DFT results

When cubic AlF3 (space group No. 227) is calculated with r2SCAN, the theoretical minimum direct band gap is 9.48 eV. Experimentally, AlF3 (R-3c) has a band gap of 11.0 eV (approximate value). When rhombohedral AsSe2Tl (space group No. 166) is calculated with HSE06, the theoretical minimum direct band gap is 0.50 eV. We ran HSE06 on Li2AgAlP2 (space group P-4m2) and found that its theoretical minimum direct band gap is 1.91 eV. We ran HSE06 on Bi2O3 (space group P-421c) and found that its theoretical minimum direct band gap is 2.56 eV. In experiments on it, the band gap is 2.58 eV (β, tetragonal). When K2BeAs2 (space group C2/c) is calculated with HSEsol, the theoretical minimum direct band gap is 1.89 eV, the mass density is 3.04 g/cm³ and the energy above the convex hull of competing phases is 100 meV per atom. When trigonal AlClEu2H6 (space group No. 164) is calculated with r2SCAN, the theoretical minimum direct band gap is 0.80 eV. We ran HSEsol on orthorhombic AgBr2Cs2I (space group No. 62) and found that its theoretical minimum direct band gap is 3.89 eV, its theoretical electronic band gap Eg with SOC included is 3.68 eV, its mass density is 4.57 g/cm³ and its energy above the convex hull of competing phases is -12 meV per atom. In the lab, AgBr2Cs2I (Pnma) shows a band gap of 3.53 eV (powder, UV-vis absorption). We ran PBE on cubic I13In3Na4 (space group No. 215) and found that its theoretical minimum direct band gap is 2.18 eV.